Computed values

When Ti4N3 in Cmmm, no. 65 (-2.25% uniaxial strain along [010], other dimensions held) is calculated with DFT-PBEsol (remark: without LO-TO splitting), the highest zone-center phonon frequency is 671 cm-1.
We ran rVV10 on CoPtSe4 in P2/m, no. 10 (-3% uniaxial strain along [010]) (remark: without LO-TO splitting) and found that its highest zone-center phonon frequency is 256 cm-1.
We ran DFT-HSE06 on AlAuOSe in Cmme (remark: without LO-TO splitting) and found that its highest zone-center phonon frequency is 570 cm-1.
We ran MACE-MPA-0 (machine-learned potential) on Ag3Cd2BiO6 in C2/m (-3% biaxial strain in the (010) plane) (remark: without LO-TO splitting) and found that its highest zone-center phonon frequency is 545 cm-1.
When MgZr3N in Pmmm, no. 47 is calculated with DFT-r2SCAN (remark: without LO-TO splitting), the highest zone-center phonon frequency is 564 cm-1.
When ZnN6 in C2 (-1.6% biaxial strain in the (001) plane) is calculated with DFT-r2SCAN (remark: without LO-TO splitting), the highest zone-center phonon frequency is 2237 cm-1.
When Pt2AgAu5 in I4/mmm (-2% uniaxial strain along [110]) is calculated with DFT-PBEsol (remark: without LO-TO splitting), the highest zone-center phonon frequency is 179 cm-1.
In experiments on unstrained MgV2O6 (C2/m), the highest zone-centre phonon is 925 cm⁻¹ (powder, Raman). When magnesium metavanadate in C2/m, no. 12 (-3.6% uniaxial strain along [100]) is calculated with DFT-PBEsol (remark: doubtful: a label or description may not fit the structure that was computed; without LO-TO splitting), the highest zone-center phonon frequency is 994 cm-1.
We ran PET-OMat-S (machine-learned potential) on ZrNiGe in P4/nmm, no. 129 (remark: without LO-TO splitting) and found that its highest zone-center phonon frequency is 256 cm-1.
We ran DFT-PBEsol on CaNi3ZnAl in P2/m, no. 10 (-1.5% uniaxial strain along [100]) (remark: without LO-TO splitting) and found that its highest zone-center phonon frequency is 382 cm-1.
We ran DFT-PBEsol on Mn2FeNi in Pmm2, no. 25 (at 4 GPa) (remark: without LO-TO splitting) and found that its highest zone-center phonon frequency is 345 cm-1.
When Sr2CdBi2 in Cmc21 (on the lattice of Sr2MgBi2) is calculated with DFT-r2SCAN (remark: without LO-TO splitting), the highest zone-center phonon frequency is 141 cm-1.